DFT results

When ordered Sn₀.₂Si₀.₈C (space group P3m1) (-2% [1-100] uniaxial strain) is calculated with DFT-PBE, the hole mass (harmonic mean over directions) is 0.593 m_e, the energy relative to the unstrained cell is 5.765 meV/atom and the uniaxial stress, positive in tension is -7.763 GPa. When a two-dimensional crystal of Bi₂Se₃ is calculated with CHGNet 0.3.0 (machine-learned potential) (remark: without LO-TO splitting), the highest zone-center phonon frequency is 115 cm⁻¹. Experiment gives unstrained PdLi (P-6m2) a = 2.751, c = 4.227 Å (diffraction). When PdLi (space group P-6m2) (+1.5% biaxial strain parallel to (10-10)) is calculated with DFT-PBEsol, the lattice constant c is 4.205 Å, the density is 6.845 g/cm³, the mean distance to the nearest neighbour is 2.627 Å, the shortest distance from Pd to its first shell of neighbours is 2.627 Å, the longest distance from Pd to its first shell of neighbours is 2.783 Å and the strain normal to the (10-10) plane is -0.990 %. Experimentally, BAs (F-43m) has a density of 5.22 g/cm³. We ran rev-vdW-DF2 on BAs (space group P6₃/mmc) and found that its density is 3.911 g/cm³, its mean distance to the nearest neighbour is 1.956 Å, its lattice constant a is 3.387 Å and its mean distance from the As site to its 3 nearest neighbours is 1.956 Å. When Ga0.25Al0.75As (alloy, F-43m) is measured, the band gap is 2.0 eV (300 K, indirect, Schottky barrier photoresponse). When ordered Ga₀.₂₅Al₀.₇₅As (space group P-4m2) is calculated with GW (G0W0 from PBE), the calculated band gap is 1.94 eV. We ran DFT-PBE on MoSnS4 (space group C2/m) and found that its density of states within about 0.2 eV of the Fermi level is 0.429 states/eV per atom. When NiFe₂ (space group P-3m1) is calculated with DFT-r2SCAN, the formation energy is 0.02 eV per atom. We ran vdW-DF-C09 on CsMnAs2Te7 (space group C2) and found that its net magnetic moment is 0.25 μB per atom. When ScMn5Sn2C2 (space group I4/mmm) (+0.75% biaxial strain in the (110) plane) is calculated with MACE-MPA-0 (machine-learned potential), the energy relative to the unstrained cell is 0.938 meV/atom and the mean in-plane stress, positive in tension is 1.484 GPa. When ordered Sc₀.₅In₀.₅N (space group R-3m) is calculated with DFT-PBEsol, the elastic constant C13 is 98.38 GPa, the elastic constant C33 is 350.1 GPa and the elastic constant C44 is 86.95 GPa. When NbNi₄Li₃O₈ (space group C2/m) is calculated with PBE+U, the largest spin moment on one atom is 1.760 μB. When ordered Sn₀.₅Si₀.₂₅Ge₀.₂₅O₂ (space group Pmmm) (-1% biaxial strain parallel to (001)) is calculated with DFT-PBEsol, the mean electron effective mass is 0.24 electron masses. We ran DFT-PBE on NaPS₃ (space group C2/m) and found that its mean distance from the Na site to its 4 nearest neighbours is 2.909 Å. We ran rigid-ion Morse (force field) on Zn₅MgO₆ (space group P31m) (+1% biaxial strain parallel to (10-10)) and found that its volume is 11.8 Å³ per atom. When ordered Ga₀.₅Al₀.₅N (space group P3m1) (+2% [0001] uniaxial strain) is calculated with PBE0, the calculated smallest direct gap is 4.732 eV. When ordered Ge₀.₆₂₅Si₀.₃₇₅ (space group Cm) (+1.5% [100] uniaxial strain) is calculated with HSE06@PBE, the calculated band gap is 0.92 eV. Experimentally, ZrSiO4 (I41/amd) has a volume of 10.97 Å³/atom (diffraction). When ZrSiO₄ (space group P-42₁m) is calculated with rigid-ion Morse (force field), the volume is 10.5 Å³ per atom. We ran DFT-PBEsol on K5AgSe3 (space group P-62m) (remark: doubtful) and found that its hole mass (harmonic mean over directions) is 4.013 m_e. When ordered InTe₀.₃₇₅Se₀.₃₇₅S₀.₂₅ (space group P3m1) is calculated with MACE-MPA-0+D3(BJ) (machine-learned potential) (remark: without LO-TO splitting), the highest zone-center phonon frequency is 267 cm⁻¹. When GaAgSeTe (space group R3m) is calculated with PBE+D3(BJ), the density of states within about 0.2 eV of the Fermi level is 0.680 states/eV per atom and the mean Fermi velocity is 4.647 10⁵ m/s. We ran DFT-PBEsol on VWZr₂O₈ (space group Cmmm) (-1% biaxial strain parallel to (001)) and found that its volume is 11.7 Å³ per atom. When Pb₃CaCs₄Br₁₂ (space group Im-3m) is calculated with DFT (LDA), the calculated smallest direct gap is 2.260 eV. When VTa₂C₃ (space group Immm) (+1.2% biaxial strain parallel to (001)) is calculated with r2SCAN+rVV10, the density of states within about 0.2 eV of the Fermi level is 0.438 states/eV per atom. Measurements on Tl2Mn2O7 (Fd-3m) find a saturation moment per atom of 0.498 μB (pyrochlore). We ran PBE+U on Tl2Mn2O7 (space group Fd-3m) and found that its net magnetic moment is 0.54 μB per atom. We ran MACE-MPA-0+D3(BJ) (machine-learned potential) on ordered Mg₀.₅Zn₀.₅Se (space group P6₃mc) (P3m1 configuration, 50% heteroatomic pairs) and found that its energy relative to the P3m1 order with 25% unlike pairs is 3.024 meV/atom. When GeSiO4 (space group P63mc) is calculated with DFT (LDA), the calculated smallest direct gap is 4.292 eV. We ran DFT-PBEsol on InScLa₂O₆ (space group Fm-3m) and found that its density is 6.546 g/cm³, its mean distance to the nearest neighbour is 2.188 Å, its lattice constant a is 8.150 Å and its mean distance from the In site to its 6 nearest neighbours is 2.068 Å. We ran PET-OMAD-S (machine-learned potential) on AgSe₃ (space group P4/mmm) and found that its formation energy is 0.12 eV per atom. When Y2NBr3 (space group Ibam) is calculated with DFT-r2SCAN, the lattice constant a is 6.991 Å, the lattice constant b is 13.42 Å, the lattice constant c is 6.245 Å, the density is 4.891 g/cm³, the mean distance to the nearest neighbour is 2.584 Å and the shortest distance from Y to its first shell of neighbours is 2.257 Å. We ran DFT (LDA) on AlInN2 (space group P-6m2) and found that its formation energy is -0.19 eV per atom. As measured, unstrained Au2O3 (Fdd2) has a volume of 12.95 Å³/atom (diffraction). When Au2O3 (space group Fdd2) (+1.6% uniaxial strain along [001]) is calculated with CHGNet 0.3.0 (machine-learned potential), the volume is 14.3 Å³ per atom. We ran MACE-MPA-0 (machine-learned potential) on SrZnAsI (space group Pmm2) (remark: doubtful: it relaxed to a cell whose proportions differ from the given one's by over 8%) and found that its lowest optical phonon at the zone centre (negative if imaginary) is -41.44 cm⁻¹.